{"compound": "Pb3CdSe4", "space_group": "C2/m", "method": "GFN1-xTB (tight binding)", "isotropic shear modulus μ (Hill approximation) [GPa]": 27.30, "aggregate Young's modulus Y (VRH) [GPa]": 72.72, "Poisson's ratio (Hill)": 0.332, "polycrystalline longitudinal elastic wave velocity v_l [km s⁻¹]": 3.569, "polycrystalline transverse sound velocity [km s⁻¹]": 1.790, "elastic Debye temperature θ_D [K]": 202.9}
{"compound": "tetragonal MgTe", "space_group": "P4_2/mnm", "method": "HSE06", "average volume per atom [Å3/atom]": 35.2, "observed": "MgTe (P63mc): volume 32.42 Å³/atom (diffraction)"}
{"compound": "Ge2As2S5", "space_group": "P-3m1", "method": "LDA", "formation energy from the elements [eV per atom]": -0.29}
{"compound": "trigonal CsKSeS", "space_group": "P3m1", "method": "SCAN", "remark": "doubtful", "directional harmonic mean hole mass ⟨1/m_h*⟩⁻¹ [m_e]": 2.880}